DFT results

At the DFT-PBE level, Pb8Cd2S5Te5 (Cm) (+2% uniaxial strain along [100]) shows a lattice constant a of 32.46 Å, a lattice constant b of 4.387 Å, a lattice constant c of 9.056 Å, a density of 7.032 g/cm³, a mean distance to the nearest neighbour of 2.867 Å and a shortest distance from Cd to its first shell of neighbours of 2.613 Å.

According to vdW-DF-C09, PbSn4Se5 (lead tin selenide) (I4/mmm, #139) (uniaxial [100] strain of +0.75%) has an energy relative to the unstrained cell of 0.220 meV/atom and a uniaxial stress, positive in tension of 0.420 GPa.

At the MACE-MPA-0 (machine-learned potential) level, CuPdAgIn (F-43m) (remark: without LO-TO splitting) shows a top optical phonon of 158 cm-1.

In the lab, unstrained TiO2 (anatase, I41/amd) shows a hole mass of 0.8 m_e. According to DFT-PBE, α-PbO2-type TiO2 (uniaxial [010] strain of -1%) has a hole mass (harmonic mean over directions) of 2.036 m_e, an energy relative to the unstrained cell of 0.719 meV/atom and a uniaxial stress, positive in tension of -2.000 GPa.

In the lab, unstrained Nb5N6 (P63/mcm) shows a volume of 11.02 Å³/atom (diffraction). At the DFT-PBEsol level, Nb5N6 (niobium nitride) (P63/mcm, #193) (-3% biaxial strain parallel to (0001)) shows a volume of 10 Å³/atom.

At the HSE06@PBE level, Ge2CO2 (I-4m2, #119) shows a calculated smallest direct gap of 2.741 eV.

According to MACE-MPA-0 (machine-learned potential), L21 TaCo2Sn (remark: without LO-TO splitting) has a top optical phonon of 207 cm-1.

According to DFT-PBE, a two-dimensional crystal of WMoTe4 (tungsten molybdenum telluride) (uniaxial strain εxx = -1%, x ∥ shortest lattice vector) has a density of states at the Fermi level of 0.215 states/eV per atom.

At the PET-MAD-S 1.6 (machine-learned potential) level, LiInSe2 (lithium indium selenide) (P3m1, #156) shows a volume of 26 Å³/atom.

At the PBE+U level, CrTeO4F (C2/c, #15) shows a net moment of 0.0 μB/atom.

At the DFT-PBE level, Ge2CdZnO4 (Cm, #8) shows a density of 5.058 g/cm³, a mean distance to the nearest neighbour of 1.972 Å, a lattice constant a of 12.51 Å, a lattice constant b of 3.204 Å, a lattice constant c of 6.685 Å and a β of the conventional cell of 108.4 °.

At the DFT (r2SCAN) level, Sc2InN3 (P-3m1) (-1% uniaxial strain along [0001]) shows a volume of 12 Å³/atom.